Simulation summary

| crystal | symmetry | method | result | lab value |
|---|---|---|---|---|
| rhombohedral Bi2SeI | R-3m, rhombohedral | rev-vdW-DF2 | magnetic moment 0.00 μB/atom | - |
| trigonal Ti7C | P3m1, trigonal | DFT-PBEsol | formation energy -0.23 eV/atom | - |
| rhombohedral MgHfO3 | R3c, rhombohedral | DFT (LDA) | magnetic moment 0.00 μB/atom | - |
| cubic La3Th | Pm-3m, cubic | DFT-PBEsol | volume 32.3 Å³/atom | - |
| orthorhombic OsSbP | Pmn2_1, orthorhombic | hybrid DFT (HSE06) | computed least direct gap 1.63 eV | - |
| trigonal NaZr2CO2 | P-3m1, trigonal | DFT-PBEsol | formation energy -2.12 eV/atom | - |
| trigonal Ti3C2Cl2 | P-3m1, trigonal | r2SCAN+rVV10 | magnetic moment 0.00 μB/atom | - |
| rock-salt ScBi | Fm-3m, cubic | DFT-PBEsol | rise of pressure for each kelvin at fixed volume and 300 K by PBEsol 2.27 MPa/K; absolute value of the change of pressure for each kelvin at fixed volume and 300 K by PBEsol 2.27 MPa/K | - |
| B1 KH | - | DFT (r2SCAN) | volume 22.6 Å³/atom | volume 23.15 Å³/atom (diffraction) |
| tetragonal LiScSiAs | P4/nmm, tetragonal | DFT-PBEsol | formation energy -0.76 eV/atom | - |
| Li3Pd4Pb | I4/mmm | DFT (r2SCAN) | phonon-limited resistivity at 300 K along the best direction in r2SCAN 6.45 μΩ cm | - |
| Mg5Zn3Ta4O18 | P3 | r2SCAN+rVV10 | magnetic moment 0.00 μB/atom | - |
| cubic LiCoGa2 | Fm-3m, cubic | DFT (r2SCAN) | formation energy -0.23 eV/atom | - |
| tetragonal Ru2AuAl3 | P4/mmm, tetragonal | r2SCAN, from the optical spectrum | plasma energy of the free electrons 5.29 eV | - |
| rhombohedral Ti3B2C2 | R-3m, rhombohedral | DFT-PBEsol | resistivity at 300 K 8.0 μΩ cm | - |
| tetragonal YNiTe4 | P4/nmm, tetragonal | r2SCAN+rVV10 | share of sunlight that a flat surface absorbs 44 %; plasmonic quality −ε1/ε2 at 633 nm 0.45; reflectance at 633 nm 51 % | - |